Calculated properties

| formula | space group | case | functional | remark | result | expt. |
|---|---|---|---|---|---|---|
| KNaPo | P4/nmm | - | PBEsol | - | computed bandgap 1.2 eV | - |
| Al2Ga3N3As2 | C2 | +3% biaxial strain in the (001) plane | HSE12 | - | computed bandgap 2.1 eV | - |
| NbW2Se2Te4 | P3m1 | - | r2SCAN | - | average DOS within approximately ±0.2 eV of the Fermi level 0.445 states/eV per atom | - |
| Pb3Se4 | Pbam | - | LDA | doubtful: it includes the strain energy of another functional's geometry | formation enthalpy -0.3 eV/atom | - |
| C2H5N3O3 | Cc | - | r2SCAN+rVV10 | - | cell volume per atom 8 Å3/atom | volume 8.42 Å³/atom (77 K, diffraction) |
| Ni3Ga | I4/mmm | - | PET-OMat-S (machine-learned potential) | - | c44 110.4 GPa; Hill-averaged Poisson ratio 0.328; longitudinal wave speed cL in a polycrystal 5.536 km s⁻¹; transverse sound velocity vt of the polycrystalline aggregate 2.798 km s⁻¹; Debye temperature derived from elastic moduli 414.8 K | - |
| trigonal BaSi2 | P-3m1 | -0.8% uniaxial strain along [11-20] | vdW-DF3-opt1 | - | average DOS within approximately ±0.2 eV of the Fermi level 0.323 states/eV per atom; mean Fermi speed 5.632 10⁵ m/s | - |
| CuAlSnSe4 | Imma | - | MS2 | - | formation enthalpy -0.5 eV/atom | - |
| Cd4SnS5 | I4/mmm | - | rMGGAC | - | average DOS within approximately ±0.2 eV of the Fermi level 0.085 states/eV per atom | - |
| Li3GaN2 | Ia-3 | - | SG4 | - | CBM effective mass 0.33 m₀ | - |
| Pb5Se2S2Te | Immm | on the lattice of Ba5Se2S2Te | HSE06 | - | computed minimum direct band gap 1.101 eV | - |
| TiVO3 | R3c | - | r2SCAN | - | net spin moment 0.0 μ_B/atom | - |